Computed values

According to an optimally tuned hybrid with spin-orbit coupling, AlVTe<sub>2</sub>O<sub>8</sub> (#14) (geometry from r2SCAN plus rVV10 nonlocal correlation) has a calculated VBM–CBM gap of 4.7 eV. In experiments on it, the band gap is 2.9 eV (UV-vis diffuse reflectance).